Calculated properties

Crystal	Symmetry	System	Functional	Remark	Average volume per atom [Å3/atom]	observed
C10H6Cl2N2S2	P-1	at 1 GPa	HSE06+D3	-	12	C10H6Cl2N2S2 (P-1) at ambient pressure: volume 12.72 Å³/atom (153 K, diffraction)
ordered Ge$_{0.2}$Si$_{0.8}$	I-4m2	-	DFT (LDA)	-	20	-
Cu$_4$Zn$_2$SiGeSe$_6$Te$_2$	Pm	-	DFT-PBEsol	-	22	-
intermetallic MgMnRu$_4$Ga$_2$	Immm	-	PET-OMat-S (machine-learned potential)	-	14	-
Nb8Ru	I4/mmm	-	GFN1-xTB (tight binding)	-	18	-
HfTaO4	P4/nmm	-	DFT-r2SCAN	-	10	-
cadmium aluminum oxide Cd$_2$AlO$_4$	I4/mmm	-	DFT-r2SCAN	-	11	-
lead manganese cadmium fluoride PbMnCdF$_6$	P312	-	WC	-	16	-
InGaSb2	P3m1	-	DFT (LDA)	-	30	-
Sb$_6$MoO$_{12}$	R-3	-	PBEsol0	-	16	-
indium bismuth sulfide In$_2$BiS	P4/mmm	-	DFT-PBEsol	-	26	-
Ru2CoNiAl4	P4mm	-	DFT-r2SCAN	-	12	-
intermetallic MoFeIr$_2$	Pmmm	-	DFT-r2SCAN	not the ground state	14	-
Pd7Al	I4/mmm	-	GFN1-xTB (tight binding)	-	15	-
indium aluminum phosphide In$_2$AlP$_3$	C2/m	-	SCAN+rVV10	-	19	-
RbGeBi	P6$_3$mc	-	DFT-r2SCAN	-	36	-
LaSr3Pd	I4mm	-	DFT-HSE06	-	45	-
Ga2Al3N5	I4/mmm	-	DFT-PBEsol	-	9	-
YLuAl₂O₆	P3̄m1, trigonal	-	SCAN	-	11	-
intermetallic HgCu$_8$	I4/mmm	-	SevenNet-l3i5 (machine-learned potential)	-	13	-
scandium silver selenide ScAgSe$_2$	P2$_1$2$_1$2$_1$	-	DFT-PBEsol	-	21	-
C$_4$H$_{16}$Cl$_6$N$_2$Pt	Immm	at 2 GPa	HSE06+D3	-	12	-
magnesium tungsten nitride Mg$_3$W$_2$N$_6$	I4/mmm	-	PET-MAD-S 1.6 (machine-learned potential)	-	12	-
C16H6Cl2N4	P21/c	at 1 GPa	DFT (LDA)	-	10	C16H6Cl2N4 (P21/c) at ambient pressure: volume 11.69 Å³/atom (296 K, diffraction)
AlI$_2$Br	C2/m	-	HSE06+D3	-	45	-
Ni6Mn5Fe	C2/m	-	DFT-r2SCAN	doubtful: it relaxed to a cell whose proportions differ from the given one's by over 8%	12	-
In$_6$NSb$_2$PAs$_2$	Cm	-	DFT-r2SCAN	-	27	-
In₄TeSeS₂	P1	Cm ordering, 30% unlike pairs	MACE-MPA-0+D3(BJ) (machine-learned potential)	-	30	-
Ba2SnTiO6	Fm-3m	-3% uniaxial strain along [110]	DFT-r2SCAN	-	13	-
YZrNO$_2$	I2$_1$2$_1$2$_1$	at 8 GPa	DFT-r2SCAN	-	13	-
Sc$_2$Se$_2$Te	Immm	-	SCAN+rVV10	-	27	-
cobalt aluminum silicide Co$_4$Al$_3$Si	P4/mmm	at 2.5 GPa	PET-OMat-S (machine-learned potential)	-	11	-